Ga2 Mg2 Se3 Te2 (space group P-3m1, trigonal)
functional: SevenNet-l3i5+D3(BJ) (machine-learned potential)
V/N: 24.9 Å³ per atom

Bi1 Cd2 Cs4 Mg2 Sb3 (space group Fmm2, orthorhombic), pressure: 1.5 GPa
functional: DFT-PBEsol
V/N: 33.5 Å³ per atom

C2 Mo1 N4 Ru1 Ta4 (space group Cm, monoclinic), +0.5% (001) biaxial strain
functional: DFT (r2SCAN)
V/N: 11.6 Å³ per atom

Ag7 Cu1 (space group P4/mmm, tetragonal), +2% (110) biaxial strain
functional: DFT-PBEsol
V/N: 16.2 Å³ per atom

Al2 Ga5 N7 (space group Imm2, orthorhombic), Imm2 ordering, 29% unlike pairs
functional: DFT (r2SCAN)
V/N: 11.1 Å³ per atom

Al2SSeTe (space group P1), P1 order with 62% unlike pairs
functional: DFT-PBEsol
remark: doubtful: it relaxed to a cell whose proportions differ from the given one's by over 8%
V/N: 25.9 Å³ per atom

Cr2 Hf1 N5 Ti2 (space group R-3m, rhombohedral)
functional: PET-OMat-S (machine-learned potential)
remark: not the ground state
V/N: 9.7 Å³ per atom

Co1 Si2 (space group P6/mmm, hexagonal)
functional: DFT (r2SCAN)
V/N: 12.1 Å³ per atom
experiment: Co1 Si2 (Fm-3m): volume 12.87 Å³/atom (diffraction)

B3 MgTe, uniaxial [111] strain of -1.5%
functional: PET-MAD-S 1.6 (machine-learned potential)
V/N: 33.5 Å³ per atom
experiment: unstrained MgTe (P63mc): volume 32.42 Å³/atom (diffraction)

Sn6Si3C (space group I-4m2)
functional: DFT-PBEsol
V/N: 25.8 Å³ per atom

Ba3V2O7 (space group I4/mmm), no spin
functional: DFT (r2SCAN)
V/N: 13.7 Å³ per atom

C20H20S2 (space group P-1, triclinic), pressure: 0.5 GPa
functional: r2SCAN+D3(BJ)
V/N: 8.9 Å³ per atom
experiment: C20H20S2 (P-1) at ambient pressure: volume 10.03 Å³/atom (300 K, diffraction)

InIrF6 (space group R-3)
functional: DFT (r2SCAN)
V/N: 13.3 Å³ per atom

ordered HfZrCSe0.5S0.5 (space group P-6m2, hexagonal), P-6m2 ordering, 32% unlike pairs
functional: DFT-PBEsol
V/N: 15.2 Å³ per atom

Co4 Ga3 V1 (space group Cmmm, orthorhombic), Cmmm ordering, 42% unlike pairs
functional: PET-OMat-S (machine-learned potential)
V/N: 12.0 Å³ per atom

triclinic tetrathiafulvalene (C6H4S4), pressure: 1.5 GPa
functional: HSE06+D3(BJ)
V/N: 12.8 Å³ per atom
experiment: C6H4S4 (P-1) at ambient pressure: volume 14.46 Å³/atom (100 K, diffraction)

Na2FeC5N6H4O3 (space group Pnnm, orthorhombic)
functional: DFT-PBEsol
V/N: 13.5 Å³ per atom
experiment: volume 13.47 Å³/atom (100 K, diffraction)

Mn3Sn (space group Fm-3m), -4.5% uniaxial strain along [001]
functional: PET-OMat-S (machine-learned potential)
remark: not the ground state
V/N: 13.7 Å³ per atom
experiment: unstrained Mn3Sn (P63/mmc): volume 15.77 Å³/atom (diffraction)

Ca1 Fe1 Ir1 P2 (space group I-4m2, tetragonal)
functional: DFT (LDA)
V/N: 14.4 Å³ per atom

Ag1 Al6 Co5 (space group Cmmm, orthorhombic)
functional: BEEF-vdW
V/N: 12.5 Å³ per atom

C7H3F2N (space group P21/m), at 1.5 GPa
functional: HSE06+D3
V/N: 10.5 Å³ per atom
experiment: C7H3F2N (P21/m) at ambient pressure: volume 11.80 Å³/atom (172 K, diffraction)

Ti2Sn (space group P63/mmc), +1.5% uniaxial strain along [11-20]
functional: hybrid DFT (HSE06)
V/N: 18.1 Å³ per atom
experiment: unstrained Ti2Sn (P63/mmc): volume 17.81 Å³/atom (diffraction)

As2 In3 La1 (space group P-3m1, trigonal)
functional: DFT-PBEsol
V/N: 24.0 Å³ per atom

Al1 Lu2 O6 Sc1 (space group C2/m, monoclinic), uniaxial [010] strain of -3%
functional: MACE-MPA-0 (machine-learned potential)
V/N: 11.1 Å³ per atom